rev-vdW-DF2 run on CO2 phase III, external pressure of 8 GPa finished: cell volume per atom = 10.6 A^3/atom; vs lab value: CO2 (Pa-3) at ambient pressure: volume 14.82 Å³/atom (150 K, diffraction)